| crystal | symmetry | system | method | remark | result | lab value |
|---|---|---|---|---|---|---|
| Ca2CuO3 (dicalcium cuprate) | Immm | -3% strain along the [100] axis, no transverse cell relaxation | DFT-r2SCAN | without LO-TO splitting | maximum zone-center phonon frequency (no LO-TO splitting) 659 cm⁻¹ | unstrained Ca2CuO3 (Immm): highest zone-centre phonon 670 cm⁻¹ (powder, FTIR transmission) |
| HfN3TiW | P-3m1 | - | r²SCAN+D3(BJ) | - | near-Fermi-level density of states (DOS, window half-width ≈ 0.4 eV) 0.435 states/eV per atom | - |
| AgAl2PdTa2 | C2/m | - | DFT-PBEsol | - | elastic-constant Debye temperature TD 387.6 K | - |
| ZnMoO4 (zinc molybdate) | P2/c | -1.5% uniaxial strain parallel to [001] | MACE-MPA-0 (machine-learned potential) | - | E(ε) − E(0) 1.176 meV per atom; uniaxial stress σ (positive in tension) -2.155 GPa | - |
| CrNbO6Sr2 | C2/m | pressurized to 2 GPa | DFT-HSE06 | not the ground state | cell volume per atom 12.0 Å3/atom | - |
| Si2WZr | Imm2 | - | DFT-HSE06 | without LO-TO splitting | maximum zone-center phonon frequency (no LO-TO splitting) 446 cm⁻¹ | - |
| ordered Cs1.5Rb0.5AgBi | Pm | - | DFT-HSE06 | - | frequency of the lowest Γ-point optical mode (negative values denote imaginary frequencies) 30.60 cm⁻¹ | - |
| ScInO3 | Pna21 | - | MACE-MPA-0+D3(BJ) (machine-learned potential) | - | E_f -2.74 eV atom⁻¹ | - |
| AgAlCu2 | P-6m2 | - | EAM (force field) | - | frequency of the lowest Γ-point optical mode (negative values denote imaginary frequencies) 60.30 cm⁻¹ | - |
| TiN (titanium mononitride) | Pm-3m | - | DFT-HSE06 | - | cell volume per atom 11.5 Å3/atom | TiN (Fm-3m): volume 9.49 Å³/atom (diffraction) |
| B2CaHfO6 | R-3c | - | HISS+SOC | - | cell volume per atom 11.3 Å3/atom | - |
| Al2SiZr | Cmcm | - | DFT-r2SCAN | - | intrinsic resistivity at 300 K 29.4 micro-ohm cm | - |
| ordered Mg0.25Hg0.75S | P3m1 | sheared by +6.75% between the [1-100] and [0001] axes | DFT-PBEsol | - | E(ε) − E(0) 4.749 meV per atom; shearing stress 0.919 GPa | - |
| C54 TiGe2 | Fddd | +2% biaxial strain in the (100) plane, other dimensions held | PET-OMat-S (machine-learned potential) | - | E(ε) − E(0) 11.52 meV per atom; mean in-plane stress (negative in compression) 5.441 GPa | - |
| V2Fe | P-3m1 | at 5 GPa | DFT-HSE06 | - | calculated bandgap energy 0.00 eV | - |
| AgGaHg2S4 | I-42m | biaxial ε∥ = +1%, (001) plane | DFT (LDA) | - | frequency of the lowest Γ-point optical mode (negative values denote imaginary frequencies) 28.07 cm⁻¹ | - |
| Ti6In2N | P4/mmm | - | DFT-PBEsol | - | elastic constant C33 165.7 GPa; elastic constant C44 83.40 GPa; ν_VRH 0.316; polycrystalline P-wave velocity 5.875 km/s; shear sound speed (polycrystalline) 3.046 km/s; elastic-constant Debye temperature TD 405.7 K | - |
| Cd2Na2SSe2 | C2/m | - | optB88-vdW | - | effective mass of electrons 0.17 m0 | - |
| BiSbV2O8 | P2 | - | DFT-HSE06 | without LO-TO splitting | maximum zone-center phonon frequency (no LO-TO splitting) 942 cm⁻¹ | - |
| CaAg3Ga2 | Cmmm | - | vdW-DF3-opt2 | - | cell volume per atom 19.5 Å3/atom | - |
| LaMnSi | P4/nmm | - | DFT-PBEsol | - | E_f -0.51 eV atom⁻¹ | - |
| As2BeGe2MgP2 | C2 | - | optPBE-vdW | - | effective mass of electrons 0.21 m0 | - |
| ordered GaP0.25As0.5Sb0.25 | R3m | - | PET-OMat-S (machine-learned potential) | - | elastic constant C44 32.01 GPa; ν_VRH 0.238; empirically predicted hardness HV 5.331 GPa; polycrystalline P-wave velocity 4.574 km/s; shear sound speed (polycrystalline) 2.680 km/s; elastic-constant Debye temperature TD 304.4 K | - |
| Al2HfMgO6 | R3 | - | DFT-PBEsol | - | static dielectric constant 13.1 | - |